GaB2N2P (P3m1), at 15 GPa by DFT-LDA => volume 9 Å³/atom
L10 NiFe (#123), P = 1.5 GPa by GGA-PBE => volume 11 Å³/atom [lab value: NiFe (P4/mmm) at ambient pressure: volume = 11.49 Å³/atom (diffraction)]